Computed values

[DFT (PBE)] CaS (calcium sulfide) (space group Fm-3m), lattice parameters set to SrS values (remark: without LO-TO splitting): highest optical phonon frequency at Γ = 126 1/cm
[DFT-LDA] ZrN (zirconium nitride) (space group P63/mmc), -1.5% uniaxial deformation along [11-20]: mean atomic volume = 11.5 A^3/atom [measured: unstrained ZrN (Fm-3m): volume = 11.99 Å³/atom (diffraction)]
[PET-OMat-S (machine-learned potential)] YAlO3 (space group R-3c), -3.6% uniaxial strain along [0001]: lowest Γ-point phonon frequency excluding acoustic modes (imaginary reported as negative) = 89.59 1/cm
[DFT (PBEsol)] ZrCoLa2O6 (space group P4/mmm) (remark: doubtful): magnetization M = 0.04 μB/atom
[optB86b-vdW] TaSbO5 (space group Cmmm), P = 20 GPa: calculated direct band gap = 0.974 eV
[DFT (PBEsol)] SnGe4Se5 (space group Cm), (001)-plane biaxial strain: -2%: distance from selenium to the furthest atom in its first coordination sphere = 3.033 Å, perpendicular strain ε_⊥ along the (001) normal = 2.393 %
[WC] cubic perovskite NbSrO3 (remark: doubtful: the k-mesh, or the interpolation on it, may be too coarse): DOS at the Fermi level = 0.253 states/eV per atom
[SevenNet-0 (machine-learned potential)] AlGa2PAs2 (space group Pm), (001)-plane biaxial strain: +1%: mean atomic volume = 23.0 A^3/atom
[DFT (PBEsol)] Mn2AuZn (space group P4/mmm): a = 3.194 Å, length of lattice vector c = 5.689 Å, volumetric mass density = 10.65 g/cc, mean distance to the closest neighbouring atom = 2.657 Å
[r2SCAN meta-GGA] SnGe (space group R-3m) (remark: doubtful: the k-mesh, or the interpolation on it, may be too coarse): DOS near E_F (about ±0.2 eV) = 0.016 states/eV per atom
[DFT (PBEsol)] wurtzite cadmium selenide: a = 4.308 Å, length of lattice vector c = 7.031 Å, volumetric mass density = 5.625 g/cc, mean distance to the closest neighbouring atom = 2.636 Å [measured: a = 4.3, c = 7.002 Å (wurtzite), density = 5684 kg/m³ (hexagonal, single crystal, 298 K)]
[optB88-vdW] HfBa2O4 (space group I4/mmm): calculated band gap = 3.56 eV
[r2SCAN meta-GGA] SnSi3 (space group P3m1): volumetric mass density = 3.593 g/cc, mean distance to the closest neighbouring atom = 2.421 Å, a = 4.024 Å, length of lattice vector c = 6.689 Å, average distance from the Sn site to its 4 nearest neighbors = 2.547 Å
[DFT (PBEsol)] AgCo2 (space group I4/mcm), lattice parameters set to Co2Cu values: calculated band gap = 0.00 eV
[DFT-LDA] GaIn3Sb4 (space group Cm) (remark: doubtful: it includes the strain energy of another functional's geometry): E_f = -0.08 eV per atom
[DFT-LDA] Pd3Te (space group Fm-3m): E_f = -0.23 eV per atom